{"compound": "tetragonal sodium gallium silicide (NaGaSi)", "space_group": "P4/nmm", "method": "DFT (r2SCAN)", "remark": "doubtful", "D(E) averaged from about 0.2 eV below to about 0.2 eV above EF [states/eV per atom]": 0.127}
{"compound": "monoclinic titanium niobium telluride (Ti2NbTe4)", "space_group": "C2/m", "system": "+2.25% biaxial strain in the (001) plane, other dimensions held", "method": "DFT (PBEsol)", "D(E) averaged from about 0.2 eV below to about 0.2 eV above EF [states/eV per atom]": 0.859, "DOS spin polarization near EF [%]": 5.61, "largest local spin magnetic moment μ_spin [Bohr magnetons]": 0.370, "strain energy [meV/atom]": 10.05, "mean biaxial stress (tension positive) [GPa]": 3.311}
{"compound": "orthorhombic palladium nickel boride (PdNi2B)", "space_group": "Cmcm", "system": "+1% biaxial strain in the (001) plane", "method": "SCAN", "D(E) averaged from about 0.2 eV below to about 0.2 eV above EF [states/eV per atom]": 0.618}
{"compound": "Heusler GaNi2Ti", "space_group": "Fm-3m", "method": "LDA (VWN)", "D(E) averaged from about 0.2 eV below to about 0.2 eV above EF [states/eV per atom]": 0.841, "avg. Fermi velocity vF [10⁵ m/s]": 2.860}
{"compound": "ZnIr2Ge", "space_group": "Fm-3m", "method": "HSE12s", "D(E) averaged from about 0.2 eV below to about 0.2 eV above EF [states/eV per atom]": 0.184, "avg. Fermi velocity vF [10⁵ m/s]": 4.633}
{"compound": "Co2B", "space_group": "I4/mcm", "system": "at 5 GPa", "method": "HSE12s", "remark": "doubtful: the cell isn't fully relaxed", "D(E) averaged from about 0.2 eV below to about 0.2 eV above EF [states/eV per atom]": 0.229, "DOS spin polarization near EF [%]": -16.81, "largest local spin magnetic moment μ_spin [Bohr magnetons]": 1.995, "experiment": "Co2B (tetragonal CuAl2-type, I4/mcm) at ambient pressure: ordered moment = 0.8 μB (for Co)"}
{"compound": "tetragonal Fe-Rh-Pt compound FeRhPt", "space_group": "I4mm", "system": "+3.6% shear strain between [001] and [100]", "method": "DFT (r2SCAN)", "remark": "not the ground state", "D(E) averaged from about 0.2 eV below to about 0.2 eV above EF [states/eV per atom]": 0.667, "avg. Fermi velocity vF [10⁵ m/s]": 5.040, "DOS spin polarization near EF [%]": -33.50, "largest local spin magnetic moment μ_spin [Bohr magnetons]": 3.409}
{"compound": "NbRu2Cu", "space_group": "P4/mmm", "system": "on the lattice of NbRu2Pt", "method": "LAK", "D(E) averaged from about 0.2 eV below to about 0.2 eV above EF [states/eV per atom]": 0.902, "avg. Fermi velocity vF [10⁵ m/s]": 3.614}